Calculated properties

[PBEsol] In2Au2Sn (P3m1) (remark: doubtful): density of states N(E) averaged over approximately EF ± 0.2 eV = 0.439 states/eV per atom
[PBEsol] Hf4CN2 (P1): density of states N(E) averaged over approximately EF ± 0.4 eV = 0.281 states/eV per atom, energy relative to the C2/m ordering = -33.16 meV per atom
[PET-OMat-S (machine-learned potential)] ScNbMnFe (P4_2/mmc), ε_biax = +1.5% in the (001) plane: average volume per atom = 15 Å³/atom
[TASK] TeAsBr (P3m1): harmonic average of the effective mass of holes over crystal directions = 0.818 m₀
[LDA] Ni9GeSb2 (P4/mmm) (remark: doubtful: it includes the strain energy of another functional's geometry): formation energy = -0.2 eV per atom
[HSE06+D3] C14H14N4O4 (P-1), at 2 GPa: average volume per atom = 8 Å³/atom; vs lab value: C14H14N4O4 (P-1) at ambient pressure: volume 9.93 Å³/atom (298 K, diffraction)
[PBEsol] AgI3 (R-3m), under 1.5 GPa pressure: average volume per atom = 35 Å³/atom
[HSE06] CsMnOSe (P4/nmm) (remark: not the ground state): net magnetic moment μ = 1.0 μ_B/atom
[MACE-MPA-0 (machine-learned potential)] Sc3BiTe5Se (P21/m): formation energy = -1.0 eV per atom
[rev-vdW-DF2] ZnSeO4 (I41/a), +0.75% uniaxial strain along [100]: average volume per atom = 12 Å³/atom
[r²SCAN] Pb4HfZr3S12 (Pm): CBM effective mass = 0.86 m₀
[SG4] Ca8Mg5Zn (Cmmm), at 4 GPa: computed band gap Eg = 0.0 eV
[MACE-MPA-0 (machine-learned potential)] MgCd2Zn2O5 (C2): energy relative to the I-4m2 ordering = -2.705 meV per atom
[PBEsol] KPrS2 (R-3m) (remark: doubtful: the cell may not be fully relaxed): mean NN distance = 2.909 Å, min. S–1NN distance = 2.813 Å, maximum first-shell bond length around sulfur = 2.813 Å
[LDA] Ga5ScN6 (Pmm2): harmonic average of the effective mass of holes over crystal directions = 0.495 m₀
[Stillinger-Weber (force field)] ordered HgSe0.6Te0.4 (Imm2): compression modulus = 47 GPa
[HSE06] Rb2LaInTe4 (P2/m) (remark: doubtful: it includes the strain energy of another functional's geometry): formation energy = -1.2 eV per atom
[PET-MAD-S 1.6 (machine-learned potential)] Ti5In (Cmmm), ε_[010] = +0.75%, uniaxial: average volume per atom = 18 Å³/atom
[r2SCAN+D3(BJ)] TaPtSe3Te (Cm), ε_biax = +2% in the (100) plane: maximum first-shell bond length around tantalum = 3.180 Å, εzz (z normal to the (100) plane) = -1.981 %
[GFN1-xTB (tight binding)] GaB5P6 (P3m1), ε_biax = +3% in the (10-10) plane: density of states N(E) averaged over approximately EF ± 0.4 eV = 0.117 states/eV per atom, E(ε) − E(0) = 22.80 meV per atom, average in-plane stress (tensile positive) = 8.127 GPa
[PBEsol] Ca2CoZnO6 (C2/m), lattice parameters set to Ca2IrZnO6 values: net magnetic moment μ = 0.3 μ_B/atom
[GFN1-xTB (tight binding)] Ni3Si (Pm-3m), +2% biaxial strain in the (110) plane, other dimensions held: E(ε) − E(0) = 5.737 meV per atom, average in-plane stress (tensile positive) = 2.457 GPa
[LDA] YCuCoGe2 (I-4m2): density of states N(E) averaged over approximately EF ± 0.2 eV = 0.751 states/eV per atom, degree of spin polarisation around EF = -11.89 %, largest local magnetic moment (spin contribution) = 0.251 μB, magneto-crystalline anisotropy energy per atom (positive values indicate an easy axis) = 0.021 meV per atom, MAE density (easy axis if positive) = 0.208 MJ/m³, orbital moment of the most magnetic element = 0.047 μB
[LDA] V5Tl (Cmmm): density of states N(E) averaged over approximately EF ± 0.2 eV = 0.728 states/eV per atom